DFT results

## CoCuAu8 (Cmmm)
PET-OMat-S (machine-learned potential) results
remark: not the ground state; doubtful: it relaxed to a cell whose proportions differ from the given one's by over 8%
polycrystalline shear modulus in the Voigt-Reuss-Hill approximation: 16.97 GPa
E_VRH: 48.84 GPa
Poisson's ratio (Hill): 0.439
isotropic aggregate VP: 3.042 km s⁻¹
transverse sound velocity vt of the polycrystalline aggregate: 1.003 km s⁻¹
Debye temperature from elastic constants: 132.9 K

## RbLi2InBr6 (R-3, No. 148)
HLE16 results
remark: doubtful
orientationally averaged effective hole mass (harmonic average): 2.185 m₀

## InTaO4 (Cmmm, No. 65), +3% biaxial strain in the (001) plane
PET-OMAD-S+D3(BJ) (machine-learned potential) results
strain-induced change in total energy: 20.84 meV atom⁻¹
mean in-plane stress (negative in compression): 8.841 GPa

## NbW7 (P4/mmm)
PBEsol results
basal-plane resistivity due to electron-phonon scattering at 300 K: 5.295 μΩ-cm
c-axis resistivity due to electron-phonon scattering at 300 K: 5.439 μΩ-cm
e-ph coupling constant: 0.203
electron MFP at 300 K: 22.38 nm

## Cd3Pt4Cu (I4/mmm)
PBEsol results
volume per atom: 15.8 A^3/atom

## cinnabar (HgS) (P3221)
PBEsol results
remark: doubtful
εs: 22.3
experimental value: static permittivity = 20 (cinnabar, at 1 MHz)

## BN (F-43m, No. 216)
r²SCAN results
remark: without LO-TO splitting
top zone-centre optical mode: 1040 cm⁻¹
experimental value: highest zone-centre phonon = 1055 cm⁻¹ (zinc blende, UV Raman)

## La2MnCoSi6 (Amm2, No. 38), -2.25% biaxial strain in the (001) plane, other dimensions held
r²SCAN results
lowest zone-center optical phonon frequency (negative if imaginary): 110.5 cm⁻¹

## MgCdZn2S4 (P-42m)
MS2 results
calculated minimum direct band gap: 2.434 eV

## NbFePt2 (P4/mmm, No. 123)
MS-B86bl results
volume per atom: 14.5 A^3/atom

## KBC (P63/mmc, No. 194)
r²SCAN results
orientationally averaged effective hole mass (harmonic average): 0.530 m₀
median optical excitation energy: 2.671 eV

## ilmenite-type ZnSiO3 (R-3), -0.75% uniaxial strain along [1-100]
HSE06 results
calculated minimum direct band gap: 6.158 eV
strain-induced change in total energy: 0.564 meV atom⁻¹
uniaxial stress (tension positive): -2.664 GPa

## Ba5Ta4O15 (P-3m1), -0.8% uniaxial strain along [1-100]
PET-OMat-S (machine-learned potential) results
strain-induced change in total energy: 0.516 meV atom⁻¹
uniaxial stress (tension positive): -1.421 GPa

## YHfRu2 (P4/mmm, No. 123)
r²SCAN results
density of states within about 0.4 eV of the Fermi energy: 0.440 states/eV per atom
max. Γ phonon freq. (computed cell): 218.0 cm⁻¹

## Na2BaSrSb2 (P-4m2, No. 115)
PET-OMAD-S (machine-learned potential) results
C44: 6.85 GPa
Poisson's ratio (Hill): 0.348
isotropic aggregate VP: 3.046 km s⁻¹
transverse sound velocity vt of the polycrystalline aggregate: 1.471 km s⁻¹
Debye temperature from elastic constants: 146.4 K

## AuIn3As2Te2 (P-4m2), at 2 GPa
HISS results
calculated electronic band gap: 0.37 eV